DFT results

an AsSe₂S(011) slab (P1) was studied in band alignment in G0W0 (on r2SCAN's bands), where its G₀W₀ ionisation potential (IP) equals 5.89 eV and its E_vac − E_CBM (G0W0, most stable face) equals 4.86 eV.

a Ca₃BO₃As(112̄4) slab (P6₃/mmc) was studied in band alignment in G0W0 (on r2SCAN's bands), where its G₀W₀ ionisation potential (IP) equals 3.87 eV and its G0W0 electron affinity equals 0.16 eV.

Within band alignment in G0W0 (on r2SCAN's bands), the (01-18) surface of CdInSbTe (R3m) is found to have a G₀W₀ ionisation potential (IP) of 5.60 eV and an E_vac − E_CBM (G0W0, most stable face) of 4.80 eV.

a GaBiSe₃(010) slab (Ama2) was studied in band alignment in G0W0 (on r2SCAN's bands), where its G₀W₀ ionisation potential (IP) equals 6.69 eV and its E_vac − E_CBM (G0W0, most stable face) equals 4.66 eV.

Within G0W0@r2SCAN, with the vacuum from r2SCAN, a SnCaO₃(010) slab (Pnma) (remark: from the mean of two faces 1.5 eV apart; about 1.3 eV more on a face of like energy) is found to have a G₀W₀ ionisation potential (IP) of 7.29 eV and a G0W0 electron affinity of 2.52 eV. Experiment gives SnCaO3 (Pnma) an ionisation energy of 8.207 eV (film, 17 nm, in situ UPS).

an ordered Mg₀.₅Cd₀.₅SiP₂(110) slab (I4̄) was studied in band alignment in G0W0 (on r2SCAN's bands), where its G₀W₀ ionisation potential (IP) equals 6.39 eV and its E_vac − E_CBM (G0W0, most stable face) equals 4.05 eV.

a chalcopyrite BeGeP₂(110) slab (atoms: as cut) was studied in band alignment in G0W0 (on r2SCAN's bands), where its G₀W₀ ionisation potential (IP) equals 6.06 eV and its G0W0 electron affinity equals 4.25 eV.

Within band alignment in G0W0 (on r2SCAN's bands), a GaLaSe₂(010) slab (Pm) (remark: a learned potential puts a cut that couldn't be used 0.07 J/m² lower) is found to have a G₀W₀ ionisation potential (IP) of 5.02 eV and an E_vac − E_CBM (G0W0, most stable face) of 3.93 eV.

Within band alignment in G0W0 (on r2SCAN's bands), a LiGeON(010) slab (Pca2₁) is found to have a G₀W₀ ionisation potential (IP) of 7.54 eV, a G0W0 electron affinity of 1.65 eV, a height of the G0W0 conduction band minimum above the proton reduction level at pH 7 of 2.38 eV, an OER overpotential χ(O₂) supplied by the G₀W₀ valence band edge at pH 7 of 2.28 eV and a limiting overpotential available for splitting neutral water at the most stable facet from one-shot GW of 2.28 eV.

Within band alignment in G0W0 (on r2SCAN's bands), the (001) surface of CaGaO2Cl (C2/m) is found to have a G₀W₀ ionisation potential (IP) of 8.36 eV and an E_vac − E_CBM (G0W0, most stable face) of 1.92 eV.

a Sc₂GeTe₄(100) slab (C2/m) was studied in band alignment in G0W0 (on r2SCAN's bands), where its G₀W₀ ionisation potential (IP) equals 5.39 eV and its E_vac − E_CBM (G0W0, most stable face) equals 4.40 eV.

Within band alignment in G0W0 (on r2SCAN's bands), the (211) surface of In2Ge2O7 (Fd-3m) (atoms: as cut) is found to have a G₀W₀ ionisation potential (IP) of 8.08 eV and a G0W0 electron affinity of 4.58 eV.

The (001) surface of smithite (AgAsS₂) was studied in band alignment in G0W0 (on r2SCAN's bands), where its G₀W₀ ionisation potential (IP) equals 6.09 eV and its E_vac − E_CBM (G0W0, most stable face) equals 3.81 eV.

Within G0W0@r2SCAN, with the vacuum from r2SCAN, an ordered Ba₀.₅Sr₀.₅TiO₃(110) slab (I4mm) (remark: from the mean of two faces 3.3 eV apart) is found to have a G₀W₀ ionisation potential (IP) of 5.74 eV and a G0W0 electron affinity of 2.18 eV.

a Mg₄Bi₂O₉(011̄2) slab (P3̄c1) was studied in band alignment in G0W0 (on r2SCAN's bands), where its G₀W₀ ionisation potential (IP) equals 7.97 eV and its G0W0 electron affinity equals 4.60 eV.

an ordered CdTe₀.₈S₀.₂(112̄0) slab (R3m) was studied in band alignment in G0W0 (on r2SCAN's bands), where its G₀W₀ ionisation potential (IP) equals 6.24 eV and its E_vac − E_CBM (G0W0, most stable face) equals 4.88 eV.

a CdSiN₂(100) slab (Pna2₁) was studied in band alignment in G0W0 (on r2SCAN's bands), where its G₀W₀ ionisation potential (IP) equals 6.56 eV and its E_vac − E_CBM (G0W0, most stable face) equals 3.47 eV.

Within band alignment in G0W0 (on r2SCAN's bands), the (100) surface of ScP5 (P21/m) (atoms: as cut, against: InP) is found to have a G₀W₀ ionisation potential (IP) of 3.06 eV, a G0W0 electron affinity of 2.44 eV, a ΔEc relative to InP (G0W0) of 2.10 eV, a G0W0 hole injection barrier from InP of -2.93 eV and a G0W0 limiting barrier height from InP of -2.93 eV.

Within band alignment in G0W0 (on r2SCAN's bands), a double perovskite ReBa₂LiO₆(100) slab is found to have a G₀W₀ ionisation potential (IP) of 5.35 eV and a G0W0 electron affinity of 1.68 eV.

a SbSe₂(001) slab (C2/m) was studied in band alignment in G0W0 (on r2SCAN's bands), where its G₀W₀ ionisation potential (IP) equals 5.44 eV and its E_vac − E_CBM (G0W0, most stable face) equals 4.42 eV.

Within band alignment in G0W0 (on r2SCAN's bands), an ordered In₀.₇₅Ga₀.₂₅P(110) slab (P4̄3m) is found to have a G₀W₀ ionisation potential (IP) of 6.02 eV and an E_vac − E_CBM (G0W0, most stable face) of 4.34 eV.

an Al₂BeSiN₄(010) slab (Pc) was studied in G0W0@r2SCAN, with the vacuum from r2SCAN, where its G₀W₀ ionisation potential (IP) equals 7.58 eV and its G0W0 electron affinity equals 0.29 eV.

Within band alignment in G0W0 (on r2SCAN's bands), an ordered ZnSe₀.₂₅S₀.₇₅(110) slab (P4̄3m) (against: ZnSe) is found to have a G₀W₀ ionisation potential (IP) of 7.19 eV, a G0W0 electron affinity of 3.80 eV, a ΔEc relative to ZnSe (G0W0) of 0.24 eV, a G0W0 hole injection barrier from ZnSe of 0.33 eV and a G0W0 limiting barrier height from ZnSe of 0.24 eV.

Within band alignment in G0W0 (on r2SCAN's bands), an ordered Mg₀.₇₅Cd₀.₂₅Te(100) slab (P4̄m2) (atoms: as cut) is found to have a G₀W₀ ionisation potential (IP) of 6.20 eV and a G0W0 electron affinity of 2.81 eV.